Computed values

DFT-PBEsol predicts that Cs2AlH5 (P4/mmm) has a heat of formation of -0.28 eV per atom. DFT-HSE06 predicts that Ag2Ni2AsP (P4mm) (same cell size and shape as Rh2Ni2AsP) has a theoretical Eg of 0.00 eV. GLLB-SC gives Mg2CdP2 (P3m1) a CBM effective mass of 0.28 mₑ. PET-OMat-S (machine-learned potential) gives MgPdTe (F-43m) a longitudinal sound velocity vl (polycrystalline) of 3.732 km s⁻¹, a speed of sound (shear waves, polycrystal) of 1.421 km s⁻¹ and a Debye temperature ΘD from the average sound velocity of 171.4 K. Stillinger-Weber (force field) gives Hg6S2Te3Se (P1) a speed of sound (shear waves, polycrystal) of 1.434 km s⁻¹ and a Debye temperature ΘD from the average sound velocity of 155.1 K. PET-OMat-S (machine-learned potential) gives InCu2Bi (Pmmn) a lowest q = 0 optical phonon frequency ν_opt (minus sign if imaginary) of 29.05 1/cm. DFT-PBEsol gives Cs2NaInBr4 (P2/m) (remark: without LO-TO splitting) a highest optical phonon frequency at Γ of 118 1/cm. rMS-RPBEl predicts that AuBe5-type ZrNi5 (remark: doubtful: the cells may be in different spin or electronic states, so their differences needn't come from the stated change) has a near-Fermi-level density of states (DOS, window half-width ≈ 0.2 eV) of 0.771 states/eV per atom. DFT-PBEsol gives KNa2Sb (Fm-3m) (-0.8% biaxial strain in the (001) plane) a ρ of 3.053 g/cm3, a mean nearest-neighbour distance of 3.319 Å, a shortest Na–neighbor distance in the first coordination shell of 3.319 Å, a longest Na–neighbour distance in the first coordination sphere of 3.319 Å and an out-of-plane strain normal to (001) of 0.709 %. DFT-PBEsol predicts that Ba2Au2Sn (Immm) has a Debye temperature ΘD from the average sound velocity of 161.9 K. In experiments on Th3N4 (R-3m), the volume is 16.96 Å³/atom (diffraction). PET-OMat-S (machine-learned potential) predicts that trithorium tetranitride (R-3m) has a V/N of 17.1 Å³ per atom. Experimentally, WSi2 (I4/mmm) has a highest zone-centre phonon of 450 cm⁻¹ (film, Raman scattering). MACE-MPA-0 (machine-learned potential) gives C40 tungsten silicide (uniaxial strain ∥ [1-100]: +1%, transverse dimensions constant) (remark: without LO-TO splitting) a highest optical phonon frequency at Γ of 424 1/cm. PET-OMat-S (machine-learned potential) predicts that Ca3CoC4 (C2/m) (+1% biaxial strain in the (100) plane) (remark: doubtful: it relaxed to a cell whose proportions differ from the given one's by over 8%) has a V/N of 15.6 Å³ per atom. In the lab, Rb2ZrCl6 (Fm-3m) shows a = 10.18 Å (K2PtCl6 type) and a density of 2.94 g/cm³ (298 K). DFT-HSE06 gives vacancy-ordered double perovskite Rb2ZrCl6 (Fm-3m) a unit-cell parameter a of 10.37 Å, a ρ of 2.830 g/cm3 and a mean nearest-neighbour distance of 2.732 Å. OFR2 gives CsBrI2 (R-3m) a CBM effective mass of 0.70 mₑ. DD-r2SCANH predicts that Li2ReBr4Cl2 (P-1) (remark: not the ground state) has a theoretical Eg of 3.61 eV.